Compound  Space group  lab value  Method  Result
Ba-La-Ru compound BaLa2Ru  R3m  -  GGA-PBEsol  density of states within about 0.2 eV of the Fermi level 0.729 states/eV per atom; mean Fermi velocity 2.538 10⁵ m/s
LN-type ZnTiO3  -  a = 5.095, c = 13.718 Å (powder X-ray diffraction); ZnTiO3 (R-3): density = 5.16 g/cm³  r²SCAN  density 5.221 g/cm³; mean distance to the nearest neighbour 1.889 Å; lattice constant a 5.083 Å; lattice constant c 13.75 Å; mean distance from the Ti site to its 6 nearest neighbours 1.990 Å
Ba3Mg3AsP2H3  R3  -  MACE-MPA-0 (machine-learned potential)  bulk modulus 47 GPa
Ag-Ir compound AgIr7  P4/mmm  -  rSCAN  density of states within about 0.2 eV of the Fermi level 0.863 states/eV per atom